Calculations on InPbI3 (space group Cmcm) with PBE yield an enthalpy of formation of -0.7 eV/atom. With PBE, we obtain for Hf3O8Zr(010) (space group Cmmm, #65) (d_slab = 3.5 Å) an average distance from each atom to its closest neighbor of 2.060 Å, a film thickness (nucleus to nucleus) of 2.579 Å and a separation of the closest pair of atoms of 2.048 Å. Calculations on Pd4S3Se5 (space group R3, #146) with PBEsol yield a calculated band gap Eg of 0.0 eV. Calculations on a 2D slab of S4SnV (space group P2/m, #10) (2 ML) with PBE+D3(BJ) yield an average distance from each atom to its closest neighbor of 2.392 Å, a thickness between the outermost atoms of 8.431 Å and an average layer-to-layer distance of 5.514 Å. With r2SCAN, we obtain for CoSi4Ti (space group Amm2, #38) a volume per atom of 13 Å³ per atom. With PBE+D3(BJ), we obtain for a 2D slab of β-indium monoselenide (3 ML) a cleavage energy of 0.3 J m⁻². Calculations on a sheet of LiSbO2 (space group P4mm) (2 layers) with HSE06@PBE yield a calculated Eg^dir of 3.242 eV. With rev-vdW-DF2, we obtain for HfSSe (space group Cm, #8) an enthalpy of formation of -1.6 eV/atom. With r2SCAN, we obtain for BiOI (bismuth oxyiodide) (space group Pnma, #62) a me* of 0.53 m₀. With PBE, we obtain for CHf3N2 (space group P-3m1, #164) a lowest zone-center optical phonon frequency (negative if imaginary) of 99.22 cm⁻¹. Calculations on Ga4P3Sb (space group P-43m, #215) with PBE yield an alloy formation enthalpy from the F-43m parent compounds GaSb and GaP of 62.51 meV per atom. With PET-OMat-S+D3(BJ) (machine-learned potential), we obtain for neutral antisite Se on the Te sublattice (site 1 of 2) in Mo2SSeTe2 (space group P3m1, #156) (24-atom supercell, referenced to the pure elements) a defect formation enthalpy ΔHf of -0.7 eV. Calculations on a neutral Li interstitial in α-cadmium diphosphide (phosphorus-rich, 24 atoms/cell) with PET-OMat-S (machine-learned potential) yield a defect formation enthalpy ΔHf of -0.3 eV. With PBE, we obtain for 3C-silicon carbide(110) (4.6 Å thick hydrogen-passivated film) an ionization potential of 5.3 eV. Calculations on the (11-20) surface of CsRbClI (space group R3m) (7.7 Å film) with PBE yield an average distance from each atom to its closest neighbor of 3.422 Å, a film thickness (nucleus to nucleus) of 5.567 Å and a separation of the closest pair of atoms of 3.249 Å. With PET-OMat-S (machine-learned potential), we obtain for a neutral Ag vacancy in ReAg2Cl6 (space group R-3) (36-atom cell, from the pure elements) (remark: doubtful: it includes the strain energy of another functional's geometry) a defect formation enthalpy ΔHf of 0.1 eV. Calculations on an Al dopant on a Si site (4-fold site) in CGeSi2 (space group Pmn2_1, #31) (1 out of 16) with PBEsol yield a substitution energy E_sub of -1.0 eV. With r2SCAN, we obtain for GePdPtSi (space group Pmc2_1, #26) (remark: doubtful: it includes the strain energy of another functional's geometry) an enthalpy of formation of -0.5 eV/atom. Calculations on the (11-20) facet of InGaZnO4 (IGZO) (space group R3m, #160) (d_slab = 8.3 Å) with PET-MAD-S 1.6 (machine-learned potential) yield a specific surface energy of 1.3 J m⁻². With rSCAN, we obtain for a sheet of HfSeTe (space group P3m1) (1 layer) a DOS within ~0.2 eV of EF of 0.138 states/eV per atom. With vdW-DF, we obtain for TiMoCu2 (space group Pmn21) a DOS within ~0.2 eV of EF of 1.184 states/eV per atom. Calculations on zinc-blende aluminum phosphide(110) (space group F-43m, #216) (d_slab = 7.8 Å) with LDA yield an E_vac − E_CBM of 4.6 eV. With PET-OMat-S (machine-learned potential), we obtain for BiSb3Sn2Te8 (space group Pm, #6) (remark: doubtful: it includes the strain energy of another functional's geometry) an enthalpy of formation of -0.2 eV/atom. With PBEsol, we obtain for NiTi martensite(010) (d_slab = 7.9 Å) an average distance from each atom to its closest neighbor of 2.428 Å, a film thickness (nucleus to nucleus) of 5.827 Å and a separation of the closest pair of atoms of 2.426 Å. Calculations on the (110) facet of CuInTe2 (copper indium telluride) (space group I-42d, #122) (d_slab = 8.7 Å) with HSE06 yield a calculated Eg^dir of 1.552 eV. In experiments on bulk CuInTe2 (I-42d), the band gap is 0.95 eV. With r2SCAN, we obtain for the (001) surface of WMoSi4 (space group I41/amd) (11.7 Å film) (remark: doubtful: it includes the strain energy of another functional's geometry) a specific surface energy of 2.6 J m⁻². Calculations on the (110) facet of Mn3Si (trimanganese silicide) (space group Fm-3m, #225) (d_slab = 7.9 Å) with r2SCAN (remark: doubtful) yield a DOS within ~0.2 eV of EF of 0.861 states/eV per atom and a largest atomic spin magnetic moment of 3.188 μ_B. With HSE06@PBE, we obtain for PbBr2 (space group P3m1) a calculated band gap Eg of 3.3 eV. As measured, PbBr2 (Pnma) has a band gap of 4.1 eV (8 K, two-photon excitation spectroscopy). With r2SCAN0, we obtain for GeO6Sn2Zn (space group R3, #146) a calculated band gap Eg of 2.9 eV. With PBEsol, we obtain for CoFe2Pd(110) (space group P4/mmm, #123) (d_slab = 7.6 Å) a WF of 4.8 eV. Calculations on a Ga dopant on a Pb site (next to 2 Se and 4 Te) in Pb2Se3Sn4Te3 (space group P2/m, #10) (1 out of 4) with PET-MAD-S 1.6 (machine-learned potential) yield a substitution energy E_sub of 0.7 eV. Calculations on AuCuSb2 (space group P-3m1, #164) with PET-OMAD-S (machine-learned potential) yield a lowest zone-center optical phonon frequency (negative if imaginary) of 73.66 cm⁻¹.